Q: What does PBE give for HfVZr2S8 (C2/m)?
A: The average V-site bond length (6 nearest neighbors) is 2.418 Å.

Q: What does SevenNet-l3i5 (machine-learned potential) give for L21 AuAgZn2 ((001)-plane biaxial strain: +0.8%)?
A: The E_strained − E_unstrained is -0.099 meV atom⁻¹ and the mean in-plane normal stress in the tension-positive convention is -0.125 GPa.

Q: What does PBE give for YSc4Al2N7 (I4mm)?
A: The a is 3.197 Å, the c is 31.17 Å, the density is 4.386 g/cc and the nearest-neighbor distance averaged over all atoms is 2.110 Å.

Q: What does revPBE give for PdFe2CoNi8 (P4/mmm)?
A: The calculated electronic band gap is 0.00 eV.

Task: estimate the PBE result for Mn2NF (R-3m) (remark: not the ground state).
Answer: net spin moment 1.50 μ_B/atom

Task: estimate the MACE-MPA-0 (machine-learned potential) result for Sr2BiTaO6 (P2_1/c).
Answer: ΔEf -2.61 eV per atom

Task: estimate the SevenNet-0 (machine-learned potential) result for Au2ZnSnS4 (I-4) (remark: without LO-TO splitting).
Answer: highest phonon wavenumber at q = 0 (without LO–TO splitting) 238 1/cm

Q: What does LDA give for NbMoCN (P3m1) (+2% uniaxial strain along [1-100])?
A: The density of states within about 0.2 eV of the Fermi energy is 0.295 states/eV per atom.

Task: estimate the GFN1-xTB (tight binding) result for Sn2Si3Ge5 (Imm2) (+3% axial strain in the [010] direction).
Answer: mean atomic volume 25.0 Å³ per atom

Task: estimate the MACE-MPA-0 (machine-learned potential) result for LaYCu2Sb4 (P4mm) (+1.2% uniaxial strain along [100]).
Answer: E_strained − E_unstrained 0.893 meV atom⁻¹ and uniaxial normal stress (compression negative) 0.988 GPa

Task: estimate the r2SCAN+D3(BJ) result for cubic RuO4 ((111)-plane biaxial strain: +2.4%).
Answer: calculated minimum direct band gap 2.620 eV

Q: What does LDA give for MgZnSe2 (P3m1) (12% unlike-species pairs, P3m1 ordering) (remark: doubtful: it includes the strain energy of another functional's geometry)?
A: The ΔEf is -0.92 eV per atom.

Task: estimate the MEAM (force field) result for Mn2Co3Ni3 (Pmm2).
Answer: softest optical mode frequency at q = 0 (negative if unstable) 148.4 1/cm

Task: estimate the PBEsol result for quartz-type GeO2.
Answer: energy relative to the Pbcn phase 74.18 meV atom⁻¹

Q: What does r2SCAN+rVV10 give for Lu2Ge2O5 (P-3m1)?
A: The electron effective mass m* is 0.38 mₑ.

Task: estimate the r2SCAN result for ScCuS2 (P3m1) (at p = 6 GPa).
Answer: calculated minimum direct band gap 1.874 eV
In the lab, ScCuS2 (P3m1) at ambient pressure shows a smallest direct gap of 2.3 eV (optical absorption).

Task: estimate the PET-MAD-S 1.6 (machine-learned potential) result for PbSiC2 (I-42d) (keeping the SnSiC2 lattice).
Answer: VRH shear modulus G 107.0 GPa, VRH-averaged elastic modulus E 275.1 GPa, C11 305.6 GPa, C12 172.5 GPa, C13 167.0 GPa and C33 296.8 GPa

Q: What does PBEsol give for SiGe (Imm2) ((100)-plane biaxial strain: -2.25%)?
A: The E_strained − E_unstrained is 12.98 meV atom⁻¹ and the mean in-plane normal stress in the tension-positive convention is -4.335 GPa.

Task: estimate the PBEsol result for LaYAl2O6 (I-42m) (at p = 1.5 GPa).
Answer: a 5.243 Å, c 7.524 Å, density 6.065 g/cc, nearest-neighbor distance averaged over all atoms 1.989 Å, shortest bond length from Al to its first coordination sphere 1.881 Å and first-shell Al bond distance (max.) 1.893 Å

Q: What does LAK give for Li2PdPbO4 (I-4m2)?
A: The density of states within about 0.2 eV of the Fermi energy is 0.201 states/eV per atom.

Task: estimate the SCAN result for CrO (P4_2/mmc) ((001)-plane biaxial strain: +1.6%).
Answer: electron effective mass m* 0.90 mₑ

Task: estimate the r2SCAN result for CoCu (Pm-3m) (remark: doubtful: it includes the strain energy of another functional's geometry).
Answer: ΔEf 0.31 eV per atom

Task: estimate the PBEsol result for AgCuAl3 (P2/m) (-0.5% axial strain in the [100] direction).
Answer: density of states within about 0.2 eV of the Fermi energy 0.292 states/eV per atom, E_strained − E_unstrained -0.830 meV atom⁻¹ and uniaxial normal stress (compression negative) 0.501 GPa

Task: estimate the PBE result for cubic PbHfO3 (Pm-3m) (at p = 6 GPa).
Answer: mean atomic volume 13.8 Å³ per atom
Experimentally, PbHfO3 (Pbam) at ambient pressure has a volume of 14.12 Å³/atom (diffraction).